- AlB2-type ZrB2 [P6/mmm, #191]: PET-OMat-S (machine-learned potential) Hill-averaged shear modulus G_H 223.4 GPa, Young's modulus (Voigt–Reuss–Hill average) 504.3 GPa, C11 529.5 GPa, C12 38.11 GPa, C13 123.9 GPa, C33 408.8 GPa; vs observed: shear modulus 221.2 GPa, Young's modulus 500 GPa (298 K, common value for TiB2, ZrB2 and HfB2), C11 567.8 GPa (single crystal, 300 K), C12 56.9 GPa (single crystal, 300 K), C13 121 GPa (hexagonal), C33 436.1 GPa (single crystal, 300 K)
- Zr2Nb3C2N3 [I4mm], -1.5% biaxial strain in the (100) plane: RPBE theoretical bandgap energy 0.0 eV
- NbWS4 [P-3m1], -2.25% biaxial strain in the (0001) plane: PBE+D3(BJ) density of states N(E) averaged over approximately E_F ± 0.4 eV 0.350 states/eV per atom, strain energy E_s 16.50 meV/atom, mean in-plane stress σ_∥ (positive = tensile) -6.544 GPa
- GeSi2C3 [P63mc, #186], -2.4% equibiaxial strain in (11-20), other strain components zero: GLLB-SC orientationally averaged effective hole mass (harmonic average) 0.605 m₀
- V3W4N7 [P3m1, #156], +0.8% uniaxial deformation along [0001]: PET-OMat-S (machine-learned potential) strain energy E_s 1.283 meV/atom, uniaxial tensile stress (negative in compression) 5.101 GPa
- In2Al5PAs6 [Cm, #8]: r²SCAN orientationally averaged effective hole mass (harmonic average) 0.266 m₀
- HfTiAs2Br2, sheet, +1% biaxial strain in its plane: LAK (remark: doubtful) electron affinity (EA) 3.8 eV
- HfZrNb2O8 [Pmm2, #25]: GGA-PBE (remark: doubtful) density of states N(E) averaged over approximately E_F ± 0.4 eV 0.519 states/eV per atom
- shcherbinaite (V2O5): GGA-PBEsol longest O bond length in the first coordination shell 2.024 Å
- RbAgO [I4/mmm, #139], under biaxial strain of -1% in the (001) plane: GGA-PBE volume 25 Å3/atom; vs observed: unstrained RbAgO (I4/mmm): volume 23.74 Å³/atom (diffraction)
- InGa5N6 [Cm, #8], under biaxial strain of +1% in the (001) plane: GGA-PBE electron effective mass 0.11 m₀
- Al3As2Sb [Pm, #6]: GGA-PBE orientationally averaged effective hole mass (harmonic average) 0.216 m₀, Hill-averaged shear modulus G_H 35.41 GPa, Young's modulus (Voigt–Reuss–Hill average) 88.74 GPa, polycrystalline Poisson's ratio ν (Hill average) 0.253, hardness (Vickers, empirical estimate) 5.348 GPa
- La2NP [R-3m, #166]: PET-OMAD-S (machine-learned potential) heat of formation -1.3 eV/atom
- Na3CaLuSe4 [P-43m, #215]: HSE06@PBE theoretical lowest direct bandgap 3.562 eV
- ZnSiO3 [Cm, #8], +2% uniaxial deformation along [001]: rigid-ion Morse (force field) strain energy E_s 1.548 meV/atom, uniaxial tensile stress (negative in compression) 2.468 GPa
- CdZrNi2In [Cmmm, #65], +0.5% uniaxial deformation along [001]: r²SCAN density of states N(E) averaged over approximately E_F ± 0.2 eV 0.560 states/eV per atom